anhydrite (CaSO4) in Cmcm, -0.8% [100] uniaxial strain | mBJ | calculated Eg^dir 8.347 eV
RuTiPb2O6 in I4/m, -0.8% [001] uniaxial strain | HSE | magnetic moment per atom 0.20 μB/atom
Ga3AlSc2N6 in Pm | GGA-PBEsol (remark: doubtful) | directionally averaged hole effective mass (harmonic mean) 0.519 m₀
Co2PdB in Pnma | MACE-MPA-0 (machine-learned potential) | bulk elastic modulus 211 GPa
AlGaSc2O6 in Cm | GGA-PBE | calculated electronic band gap 4.02 eV
LaTiO3 in R-3 | PET-OMat-S (machine-learned potential) | V/N 13.8 Å³ per atom; vs experiment: LaTiO3 (Pm-3m): volume = 12.05 Å³/atom (diffraction)
Hf2CSi in Pmmn, at 3 GPa | GGA-PBE | V/N 15.5 Å³ per atom
Mg3CdZn2O6 in P3m1 | PBE+D3(BJ) | directionally averaged hole effective mass (harmonic mean) 0.869 m₀
Ta2N in P-31m | GGA-PBEsol | V/N 13.1 Å³ per atom
GaInNAs in I212121 | GGA-PBE | Debye temperature derived from elastic moduli 321.3 K
SnP in P-3m1 | PET-OMAD-S (machine-learned potential) | V/N 24.7 Å³ per atom
wurtzite InSb in P63mc, +1.5% uniaxial strain along [1-100], other dimensions held | LDA | E_strained − E_unstrained 1.780 meV per atom | tension-positive uniaxial stress 1.126 GPa
ordered Ga0.5Al0.5N in P3m1, (0001) biaxial strain, ε = -0.5% | GGA-PBE | E_strained − E_unstrained 0.785 meV per atom | ⟨σ∥⟩ (tension positive) -2.177 GPa
In2ScN3 in P3m1 | PET-OMAD-S (machine-learned potential) | Voigt–Reuss–Hill shear modulus 46.82 GPa | Young's modulus (Voigt–Reuss–Hill average) 125.9 GPa | c11 216.2 GPa | c12 104.0 GPa | c13 87.53 GPa | c33 222.6 GPa
Ag3IBr2 in P-3m1 | LDA | ΔEf -0.47 eV/atom
ZrGeSi4N8 in Pm | GFN1-xTB (tight binding) (remark: without LO-TO splitting) | maximum zone-center phonon frequency (no LO-TO splitting) 996 cm⁻¹